DFT results

We ran PBE on a neutral boron vacancy in hexagonal MnB2 (P6/mmm) (24-atom cell, B-rich) (remark: doubtful: it includes the strain energy of another functional's geometry) and found that its defect formation enthalpy ΔH_f is 0.46 eV.

When a slab cut parallel to the (001) plane of FeCo3 (about 8 Å thick ({111} on the underlying cubic axes), with Mn for the outermost Fe) is calculated with rSCAN, the vacuum work function is 5.03 eV.

When ZnS (phase not stated) is measured, the ionisation energy is 7.5 eV (photothreshold). When the (10-10) face of 2H-ZnS (6.6 Å film) is calculated with PBEsol, the ionisation energy is 5.97 eV.

When Ga1.5Al0.5O3 (alloy, monoclinic beta, C2/m) is measured, the band gap is 5.15 eV (film, XPS energy loss onset). When rhombohedral ordered Ga1.5Al0.5O3 (R3) is calculated with HSE06@PBE, the calculated largest gap near E_F is 4.665 eV and the calculated highest occupied to lowest unoccupied eigenvalue gap is 4.665 eV.

When MgSnO3 (phase not stated) is measured, the optical gap is 3.38 eV (film, direct allowed, spray-deposited from 1:1 Mg:Sn solution, annealed at 500 C, Tauc plot). We ran LDA on rhombohedral MgSnO3 (R32) and found that its calculated band gap is 2.15 eV.

We ran PBE on Pb substituting for Na in NaLiPt4 (F-43m) (1 in 4) and found that its unit cell dimension a is 7.540 angstrom, its average nearest-neighbor distance at the 16-coordinate dopant site is 3.196 angstrom and its volume change per atom is 1.188 %.

When monoclinic CdMnCl4 (P2/m) is calculated with rev-vdW-DF2, the V/N is 23.8 Å3/atom.

When tetragonal Fe3Co2Ni3 (P-4m2) is calculated with PBE (remark: doubtful: it includes the strain energy of another functional's geometry), the enthalpy of formation is -0.02 eV atom⁻¹.

We ran PBEsol on the (100) face of tetragonal AuCuBi (P4/nmm) (8.4 Å film) and found that its vacuum work function is 4.62 eV.

When rhombohedral FeCo4ZnO8 (R3m) is calculated with PBEsol, the density of states within about 0.4 eV of the Fermi energy is 0.434 states/eV per atom, the spin polarization near the Fermi level is -78.77 %, the maximum site-projected spin moment is 2.246 μB and the enthalpy of mixing ΔH_mix from the F-43m end members Fe5ZnO8 and Co5ZnO8 is 10.23 meV atom⁻¹.

We ran r2SCAN+D3(BJ) on a sheet of AlCl3 (C2/m) (4 layers) and found that its calculated band gap is 5.94 eV.

We ran PBEsol on trigonal CoNi2Si6 (P-3m1) and found that its unit cell dimension a is 3.766 angstrom and its unit-cell edge length c is 9.322 angstrom.